With HSE06@PBE, we obtain for zinc-blende MgTe a computed smallest direct gap of 3.104 eV. Experiment gives MgTe (F-43m) a band gap of 3.5 eV (quoted in the Experimental column of Table 1). Calculations on the (0001) surface of Cu3Sn [P63/mmc] (8.4 Å film) with revPBE+D3(BJ) yield a computed VBM–CBM gap of 0.00 eV. As measured, bulk Cu3Sn (phase not stated) has a band gap of 0 eV (a metal, no gap). With SevenNet-0 (machine-learned potential), we obtain for TiGeSb [P4/nmm] a cell volume per atom of 19.1 Å³ per atom. In experiments on it, the volume is 18.76 Å³/atom (295 K, diffraction). With optB88-vdW, we obtain for NbWS2Se2 [P-6m2, #187] a DOS within ~0.4 eV of EF of 0.400 states/eV per atom. Calculations on HfZrGeTiO8 [I-4, #82] with DFT (PBEsol) (remark: doubtful: the cell and its end members may not have kept one structure) yield a mixing energy relative to HfZr2TiO8 and HfGe2TiO8 in the I-4 structure of -50.15 meV per atom. Calculations on the (100) surface of CuMnAs [P4/nmm] (5.3 Å film) with DFT (PBE) (remark: not the ground state) yield a computed VBM–CBM gap of 0.00 eV. Calculations on a two-dimensional structure of ordered In0.5Ga0.5Se [Cm, #8] (2 ML) with HSE06@PBE yield an IP of 5.91 eV. Calculations on a Cl substitutional on Se (6-fold site) in a sheet of Bi2Se3 (+1% in-plane biaxial strain, 16.7% Cl doping) with DFT (PBE) yield a computed largest energy gap near the Fermi level of 0.599 eV and a computed energy gap between occupied and unoccupied states of 0.000 eV. With DFT (PBEsol), we obtain for the (010) face of AlInGa4As6 [Cm, #8] (6.1 Å slab) a ⟨dNN⟩ of 2.458 angstrom, a film thickness measured between the outermost atomic centers of 4.788 angstrom and a closest atom–atom distance of 2.433 angstrom. Calculations on a La substitutional on Ba in BaSrCuO2Br [R3m, #160] (1 in every 4 substituted) with DFT (LDA) yield a cell length a of 4.096 angstrom, a c-axis length of 27.51 angstrom, a doped-site bond distance d_avg, averaged over the 3 nearest neighbours of 2.226 angstrom and a volume change per atom of -1.962 %. With WC, we obtain for CaMg4Y [P-6m2] a heat of formation of -0.11 eV per atom. Calculations on TaTi3Si4 [Pmmm, #47] with PET-OMat-S (machine-learned potential) yield a heat of formation of -0.46 eV per atom. With vdW-DF-cx, we obtain for a P substitutional on S in TaMoS2Se2 [P-6m2, #187] (1 in every 8 substituted) (remark: doubtful: it includes the strain energy of another functional's geometry) a substitutional energy of 2.28 eV. With DFT (PBE), we obtain for MgZn2S2Se [P3m1] an incompressibility of 60 GPa. Calculations on WMo2Si6 [Immm, #71] with MACE-MPA-0 (machine-learned potential) yield a minimum optical phonon frequency ω_min at the Γ point (imaginary modes negative) of 130.7 cm⁻¹. Calculations on CoIr3 [Pm-3m, #221] with DFT (PBEsol) yield a DOS within ~0.4 eV of EF of 1.373 states/eV per atom, a shear modulus (VRH average) of 212.7 GPa, a Hill-averaged Young's modulus of 533.6 GPa, a ΔE_mix vs. Fm-3m Ir and Fm-3m Co of 36.68 meV per atom, a Poisson's ratio (Voigt–Reuss–Hill average) of 0.254 and a longitudinal wave speed cL in a polycrystal of 5.675 km s⁻¹. With MACE-MPA-0 (machine-learned potential), we obtain for the (100) face of Co6Pd [C2/m, #12] (3.9 Å slab) a surface energy of 2.58 J/m². Calculations on Sb substituting for Te in chalcopyrite CuGaTe2 [I-42d] (1 in 16) with DFT (PBEsol) yield a substitutional energy of 0.75 eV. Calculations on the (100) face of Na2Au3 [Immm, #71] (4.8 Å slab) with PET-MAD-S 1.6 (machine-learned potential) yield a surface energy of 0.69 J/m². Calculations on an Al substitutional on Zn (site 2 of 3) in ordered Mg0.4Zn0.6O [R3m, #160] (1 in every 9 substituted) with PET-OMat-S (machine-learned potential) yield a substitutional energy of -2.62 eV. Calculations on a two-dimensional structure of ordered MoS1.5Se0.5 [Cm, #8] (2 ML) with r2SCAN+rVV10 (remark: doubtful) yield a CBM depth below vacuum of 4.72 eV. With SevenNet-0 (machine-learned potential), we obtain for Si3Ge2Sn [P3m1, #156] (remark: without LO-TO splitting) a highest optical phonon frequency at Γ of 406 cm⁻¹. With r2SCAN+rVV10, we obtain for a Nb substitutional on Mo (site 2 of 2) in TiMo3S8 [P-6m2, #187] (x_Nb = 8.33%) a DOS within ~0.4 eV of EF of 0.205 states/eV per atom. With HSE06@PBE, we obtain for In2GaP3 [P3m1] a computed largest energy gap near the Fermi level of 1.346 eV and a computed energy gap between occupied and unoccupied states of 1.346 eV.